DFT results

When AlGaN2 (P3m1) (-1.6% (0001) biaxial strain) is calculated with GW (G0W0@LDA), the theoretical lowest direct bandgap is 4.236 eV. When Zn2SnMgO4 (C2/m) is calculated with r2SCAN, the theoretical lowest direct bandgap is 1.607 eV. When GeSi2N4 (I-42d) is calculated with PBE, the theoretical lowest direct bandgap is 3.233 eV. Experimentally, MgF2 (P42/mnm) at ambient pressure has a band gap of 12.4 eV (reflectance). When rutile MgF2 (P = 10 GPa) is calculated with GW (G0W0@PBE), the theoretical lowest direct bandgap is 12.07 eV. When Ti2PbBaO6 (P4mm) is calculated with r²SCAN0, the theoretical lowest direct bandgap is 4.521 eV. We ran PBE on Zr2SrBaO6 (Cmcm) (-0.8% (001) biaxial strain) and found that its theoretical lowest direct bandgap is 3.419 eV. We ran r2SCAN on PbZrSr2O6 (Fm-3m) and found that its theoretical lowest direct bandgap is 3.227 eV. We ran PBE0@PBE on AlB2N3 (Fmm2) (at 2 GPa) and found that its theoretical lowest direct bandgap is 5.531 eV. We ran GW (G0W0@PBE) on NaBrF (I4/mmm) (P = 3 GPa) and found that its theoretical lowest direct bandgap is 3.608 eV. When SrCl2 (Fm-3m) is measured, the band gap is 7.5 eV (Cl K and L2). We ran HSEsol on SrCl2 (Pnnm) and found that its theoretical lowest direct bandgap is 6.611 eV. We ran HSE06@PBE on a sheet of LiBiCl4 (+1.5% biaxial strain in its plane) and found that its theoretical lowest direct bandgap is 4.017 eV. When GaP (P63mc) is measured, the band gap is 2.19 eV (nanostructure, film, 10 K, photoluminescence excitation). When wurtzite GaP (P6_3mc) is calculated with B3LYP, the theoretical lowest direct bandgap is 2.448 eV.